Formula & Space group & lab value & Method & Remark & Result \\
\hline
Fe2OCl4 & Cm & - & r2SCAN+U+rVV10 & - & formation energy per atom -1.1 eV per atom \\
BiGaTeO6 & P312 & band gap 3.49 eV (298 K, UV-vis diffuse reflectance) & HSE06 hybrid DFT & - & theoretical energy gap 3.7 eV \\
GaI3 & C2/m & GaI3 (phase not stated): density 4.5 g/cm³ & r2SCAN+D4 & - & mass per unit volume 4.17 g/cm³; decomposition energy ΔE_d (compound minus competing phases) 13 meV per atom \\
orthorhombic Al5Fe2Mg & Pnnm, no. 58 & - & r2SCAN meta-GGA & - & theoretical energy gap 0.0 eV \\
hexagonal GdGePt & P-6m2, no. 187 & - & the free ion's multiplets & - & 300 K effective moment of the f-block ion in the free-ion limit 7.9 μ_B \\
rhombohedral Fe6Na7O13 & R-3, no. 148 & - & r2SCAN+U & - & average volume per atom 11 Å³/atom \\
tetragonal Ba3CrO5 & I4/mcm, no. 140 & - & r2SCAN+U & - & mass per unit volume 5.81 g/cm³; decomposition energy ΔE_d (compound minus competing phases) -9 meV per atom \\
orthorhombic CrNNaO & I212121, no. 24 & - & r2SCAN+rVV10 & - & magnetic moment per atom 0.5 μ_B/atom \\
monoclinic As2CaCd & P21/m, no. 11 & - & r2SCAN+rVV10 & - & formation energy per atom -0.7 eV per atom \\
tetragonal ordered Mg0.4Cd0.6S & I-4m2, no. 119 & - & r2SCAN+rVV10 & - & formation energy per atom -1.1 eV per atom \\
monoclinic AuBr3Rb & C2/m, no. 12 & - & PBE0 & - & formation energy per atom -1.0 eV per atom \\
AgBO2 & P21/c & - & r2SCAN+rVV10 & - & average volume per atom 11 Å³/atom \\
Li6Mg4O7 & R-3m & - & HSE06 hybrid DFT & - & theoretical energy gap 6.7 eV \\
monoclinic BiO2 & P2/c, no. 13 & - & r2SCAN+D4 & - & magnetic moment per atom 0.0 μ_B/atom \\
CaIrP & P213 & - & r2SCAN meta-GGA & - & magnetic moment per atom 0.0 μ_B/atom \\
rhombohedral F6IrLu & R-3, no. 148 & - & r2SCAN+rVV10 & - & average volume per atom 14 Å³/atom \\
MnPO4·6H2O & P1 & - & r2SCAN meta-GGA & the magnetic order is undecided & magnetic moment per atom 0.2 μ_B/atom \\
rock-salt AgBr & Fm-3m, no. 225 & electronic permittivity 4.6 (from n squared) & r2SCAN meta-GGA & - & r2SCAN-calculated ε_inf 5.27 \\
orthorhombic F3OPa & Cmcm, no. 63 & - & HSE06 hybrid DFT & - & theoretical E_g^dir 5.31 eV \\
K2PbSnTe4 & I-42m & - & r2SCAN meta-GGA & - & mass per unit volume 5.14 g/cm³; decomposition energy ΔE_d (compound minus competing phases) 9 meV per atom; cohesive energy (E_coh) 2.86 eV per atom \\
hexagonal Ba2Ga3Si & P-6m2, no. 187 & - & r2SCAN meta-GGA & - & formation energy per atom -0.6 eV per atom \\
orthorhombic BiIO2Pb & Cmcm, no. 63 & - & rev-vdW-DF2 & - & mass per unit volume 8.42 g/cm³; decomposition energy ΔE_d (compound minus competing phases) -60 meV per atom \\
tetragonal Be5CNi & P4/mmm, no. 123 & - & GGA-PBE & - & average volume per atom 8 Å³/atom \\
PtPb2 & I4/mcm & - & r2SCAN meta-GGA & - & average volume per atom 24 Å³/atom \\